RuIr (P-6m2)
functional: DFT-PBEsol
resistivity times mean free path, ρλ (along c): 4.736 10⁻¹⁶ Ω m²

B2 NbRu (Pm-3m, cubic)
functional: TPSS
volume: 15.9 Å³ per atom
experimental value: volume 16.14 Å³/atom (diffraction)

MgH4ZnO4 (P2/m), +2.4% biaxial strain in the (100) plane, other dimensions held
functional: PBE+D3(BJ)
static dielectric constant: 8.4

vacancy-ordered double perovskite Cs₂SnI₆
functional: MACE-MPA-0+D3(BJ) (machine-learned potential)
shear modulus (Hill average): 4.89 GPa
Young's modulus (Hill average): 12.94 GPa
elastic constant C11: 15.69 GPa
elastic constant C12: 10.44 GPa
elastic constant C44: 7.41 GPa
Poisson's ratio (Hill average): 0.323